Calculated properties

Within PBE0, rubidium oxide (Rb₂O) (space group No. 166) is found to have a theoretical smallest direct gap of 2.154 eV.

Ti (space group P6/mmm) was studied in MS2, where its theoretical band gap equals 0.00 eV. In experiments on Ti (P63/mmc), the band gap is 0 eV (a metal, no gap).

Within GW (G₀W₀@PBE), cuprite cuprous oxide (ε_[111] = +1%, uniaxial) is found to have a theoretical band gap of 1.01 eV. Experiment gives unstrained Cu2O (Pn-3m) a band gap of 2.1 eV (298 K).

Within GFN1-xTB (tight binding), SnSi₅N₈ (space group No. 6) (in the unit cell of GeSi₅N₈) is found to have a theoretical band gap of 1.93 eV.

cristobalite-type BPO4 (space group I-4) was studied in GGA-PBE, where its lowest optical phonon at the zone centre (negative if imaginary) equals 217.2 cm⁻¹, its mean electronic relative permittivity equals 2.591, its long-wavelength refractive index (mean over directions) equals 1.610 and its birefringence (extraordinary less ordinary index) equals 0.006. In the lab, BPO4 (I-4) shows an electronic permittivity of 2.7 (tetragonal I-4, single crystal, in the basal plane, 300 K, FTIR reflectivity), a refractive index of 1.597 (high-cristobalite type, at 589 nm, mean index) and a size of the birefringence of 0.0056 (at 589 nm).

Within rev-vdW-DF2, GaB₅N₆ (space group No. 189) (under biaxial strain of -2.4% in the (112̄0) plane, other dimensions fixed) (remark: doubtful) is found to have an electron effective mass of 0.71 electron masses.

TiMo (space group No. 65) was studied in GGA-PBEsol, where its longest distance from Ti to its first shell of neighbours equals 3.139 Å.

CuBiSeCl₂ (space group No. 63) was studied in MACE-MPA-0+D3(BJ) (machine-learned potential), where its volume equals 22.8 Å³ per atom.

A sheet of MoO3 was studied in LAK, where its electron affinity equals 6.58 eV.

KNa₇B₄O₁₀ (space group No. 1) was studied in r²SCAN, where its theoretical smallest direct gap equals 4.233 eV.

CuAu-ordered InGaSb₂ was studied in GGA-PBEsol, where its lattice constant a equals 4.463 Å, its lattice constant c equals 6.334 Å, its density equals 5.633 g/cm³ and its mean distance to the nearest neighbour equals 2.706 Å.

Within vdW-DF-C09, K2AgF4 (space group I4/mmm) (-1.5% biaxial strain in the (110) plane) is found to have a volume of 17.0 Å³ per atom. When unstrained K2AgF4 (Cmce) is measured, the volume is 17.95 Å³/atom (200 K, diffraction).

Within GGA-PBE, InAlN₂ (space group No. 8) is found to have an electron effective mass of 0.17 electron masses.

TaTiO₄ (space group No. 65) (under biaxial strain of +1.5% in the (100) plane, other dimensions fixed) was studied in WC, where its density of states within about 0.2 eV of the Fermi level equals 0.541 states/eV per atom, its spin polarisation near the Fermi level equals 60.30 % and its largest spin moment on one atom equals 0.535 μB.

Within GLLB-SC, a sheet of SbNbC2 is found to have a hole mass (harmonic mean over directions) of 0.732 m_e.

Within GGA-PBE, InScNP (space group No. 156) (in the unit cell of InScNAs) is found to have a lowest optical phonon at the zone centre (negative if imaginary) of 93.54 cm⁻¹.

B2 AuZn (space group No. 221) was studied in r²SCAN, where its bulk modulus equals 136 GPa. In the lab, it shows a bulk modulus of 138.4 GPa (single crystal, from measured elastic constants).

Sr₃B₂V₃O₁₂ (space group No. 189) was studied in PBE+U, where its magnetic moment equals 0.15 μB per atom.

Within LAK, MoWO5 (space group Cmmm) (remark: doubtful: it includes the strain energy of another functional's geometry) is found to have a formation energy of -2.06 eV per atom.

A two-dimensional crystal of germanium monosulfide (GeS) (+1.6% in-plane uniaxial strain perpendicular to the shortest lattice vector) was studied in WC, where its hole mass (harmonic mean over directions) equals 0.206 m_e.

tetragonal zirconium oxysulfide (biaxial ε∥ = -2.4%, (110) plane) was studied in GGA-PBEsol, where its theoretical smallest direct gap equals 0.501 eV.

Al₄P₂AsSb (space group No. 25) (ε_[010] = +2%, uniaxial) was studied in PBE+D3, where its energy relative to the unstrained cell equals 3.068 meV/atom and its uniaxial stress, positive in tension equals 2.095 GPa.

Pb₃ZrTi₂O₉ (space group No. 25) (biaxial ε∥ = -1%, (100) plane) was studied in r²SCAN (remark: doubtful), where its electron effective mass equals 1.18 electron masses.

Within GGA-PBE, L12 Fe₃Pt (space group No. 221) (under biaxial strain of +2% in the (001) plane, other dimensions fixed) is found to have a lowest optical phonon at the zone centre (negative if imaginary) of 111.9 cm⁻¹.

Al3In (space group Pm-3m) (-1.5% biaxial strain in the (111) plane) was studied in DFT-LDA (remark: without LO-TO splitting), where its highest zone-center phonon equals 263 cm⁻¹.

Ba₂IrO₄ (space group No. 139) (uniaxial [100] strain of +3%, laterally clamped) was studied in MACE-MPA-0 (machine-learned potential), where its lowest optical phonon at the zone centre (negative if imaginary) equals 63.28 cm⁻¹.

Within MACE-MPA-0+D3(BJ) (machine-learned potential), CdZnSeTe (space group R3m) is found to have a volume of 28.7 Å³ per atom.

Within rev-vdW-DF2, GeSiC₂ (space group No. 187) is found to have an elastic constant C13 of 3.31 GPa, an elastic constant C33 of 27.37 GPa, an elastic constant C44 of 7.44 GPa and a Poisson's ratio (Hill average) of 0.247.

Within GGA-PBE, MnPdCo₂ (space group No. 99) (uniaxial [001] strain of +1.5%, laterally clamped) is found to have a density of states within about 0.2 eV of the Fermi level of 1.206 states/eV per atom, a spin polarisation near the Fermi level of -27.76 %, a largest spin moment on one atom of 3.440 μB, an energy relative to the unstrained cell of 1.730 meV/atom and a uniaxial stress, positive in tension of 3.046 GPa.

Within r²SCAN, MnFeNi₆ (space group No. 123) (remark: doubtful: it includes the strain energy of another functional's geometry) is found to have a formation energy of -0.18 eV per atom.

Al₄PAs₃ (space group No. 38) ([001], [010] shear strain component = +1.8%) was studied in GGA-PBEsol, where its mean distance to the nearest neighbour equals 2.415 Å, its shortest distance from Al to its first shell of neighbours equals 2.383 Å and its longest distance from Al to its first shell of neighbours equals 2.472 Å.

CsLiTa₂O₆ (space group No. 25) was studied in GGA-PBEsol (remark: without LO-TO splitting), where its highest zone-center phonon equals 911 cm⁻¹.